Computed values

LiCaBi [P63/mmc]; PET-OMat-S (machine-learned potential); volume per atom 26 A^3/atom
carbon dioxide [P4₂/mnm, tetragonal], started as P41212; r²SCAN+rVV10 (remark: doubtful); volume per atom 13 A^3/atom; vs experimental value: CO2 (Pa-3): volume = 14.82 Å³/atom (150 K, diffraction)
C₄Br₆ [C2/m, monoclinic]; LDA; volume per atom 25 A^3/atom
carbon diselenide [P4₂/mnm, tetragonal], at 1.5 GPa; PET-OMat-S+D3(BJ) (machine-learned potential); volume per atom 26 A^3/atom
Nb₂Ta₃V₂C₇ [R3m, rhombohedral], +2.4% uniaxial strain along [0001]; r2SCAN; volume per atom 11 A^3/atom
hafnium digermanide [Cmcm, orthorhombic], +1.5% uniaxial strain along [100]; PET-OMAD-S (machine-learned potential); volume per atom 18 A^3/atom; vs experimental value: unstrained HfGe2 (Cmcm): volume = 18.03 Å³/atom (diffraction)
C13H11Br2N2Sb [Cm], -0.8% biaxial strain in the (001) plane; PBEsol; volume per atom 13 A^3/atom; vs experimental value: unstrained C13H11Br2N2Sb (Cm): volume = 12.23 Å³/atom (120 K, diffraction)
SeO₄ [C2/c, monoclinic]; r²SCAN+D3(BJ) (remark: not the ground state); volume per atom 15 A^3/atom
Ni₄PtFe₃ [Pmmm, orthorhombic]; EAM (force field); volume per atom 11 A^3/atom
Pb₂SiC [R3m, rhombohedral], at 1.5 GPa; r²SCAN+rVV10; volume per atom 21 A^3/atom
CrPd12 [Im-3]; r2SCAN (remark: not the ground state); volume per atom 15 A^3/atom
ordered GeCdS₀.₅Te₁.₅ [P4/mmm, tetragonal]; r2SCAN; volume per atom 26 A^3/atom
MnHfSe₄ [C2/m, monoclinic]; rVV10; volume per atom 24 A^3/atom
PtCo₂Ti₃Si₃ [Cm, monoclinic], +2% uniaxial strain along [001]; r2SCAN; volume per atom 15 A^3/atom
VGe2 [P6222]; GAM; volume per atom 14 A^3/atom
Re₂NbSe₂Te₄ [P3m1, trigonal]; rVV10; volume per atom 26 A^3/atom
SiO2 [I41/amd]; non-SCC DFTB (tight binding); volume per atom 19 A^3/atom; vs experimental value: SiO2 (P3221): volume = 12.56 Å³/atom (diffraction)
Al₆PtCu₃Ru₂ [P4/mmm, tetragonal]; HSE06; volume per atom 13 A^3/atom
Si₃Ge₄ [C2/m, monoclinic]; GFN1-xTB (tight binding); volume per atom 23 A^3/atom
Sc5Zn4Al [P4/mmm]; PBEsol; volume per atom 18 A^3/atom
V₅NbC₄ [P4/m, tetragonal]; HSE06; volume per atom 10 A^3/atom
MgHgSe2 [P1]; HSE06; volume per atom 28 A^3/atom
Ir₂V₃Zr₃ [Pmm2, orthorhombic]; HSE06; volume per atom 16 A^3/atom
ordered Ga₀.₅Al₀.₅P₀.₅As₀.₅ [Pmm2, orthorhombic], +0.75% biaxial strain in the (100) plane; GFN1-xTB (tight binding); volume per atom 22 A^3/atom